Computed values

[r2SCAN] zinc-blende SiGe (F-43m), +2.25% uniaxial strain along [110]: cell volume per atom = 21.6 Å^3/atom
[SG4] monoclinic Nb4 Ti1 (No. 12): cell volume per atom = 17.3 Å^3/atom
[rVV10] SnPt2S6 (C2/m): cell volume per atom = 21.3 Å^3/atom
[HSE06] tetragonal Cu3 Mo1 Ti4 (No. 123) (remark: doubtful): cell volume per atom = 15.0 Å^3/atom
[PBEsol] calcium ferrite-type SrIn2O4: cell volume per atom = 13.2 Å^3/atom [experimental value: volume = 13.10 Å³/atom (diffraction)]
[LDA] cubic Li1 Ni1 (No. 221): cell volume per atom = 10.1 Å^3/atom
[SevenNet-0 (machine-learned potential)] rhombohedral N1 Na1 O3 (No. 155): cell volume per atom = 13.4 Å^3/atom [experimental value: N1 Na1 O3 (R-3c): volume = 12.28 Å³/atom (diffraction)]
[PBEsol] Sr2InSi (C2): cell volume per atom = 30.9 Å^3/atom
[LDA] monoclinic Al7 As3 In1 N5 (No. 6): cell volume per atom = 14.5 Å^3/atom
[MS0] cubic Cu4 Pd1 Sr1 (No. 216): cell volume per atom = 15.2 Å^3/atom
[PBEsol] Heusler YAg2In: cell volume per atom = 20.4 Å^3/atom [experimental value: volume = 20.66 Å³/atom (diffraction)]
[PBEsol] orthorhombic Mg1 Pb2 S1 Se2 (No. 44): cell volume per atom = 24.9 Å^3/atom
[MACE-MPA-0 (machine-learned potential)] triclinic Be1 Cd1 Ge1 O1 S3 (No. 1), -1% biaxial strain in the (010) plane: cell volume per atom = 18.8 Å^3/atom
[r2SCAN] tetragonal Ga1 In5 Sb6 (No. 115): cell volume per atom = 34.2 Å^3/atom
[r2SCAN] NbAgCo3Ni (R3m), +1.5% biaxial strain in the (0001) plane: cell volume per atom = 13.0 Å^3/atom
[HSE06] monoclinic Al2 In3 N3 P2 (No. 8): cell volume per atom = 16.6 Å^3/atom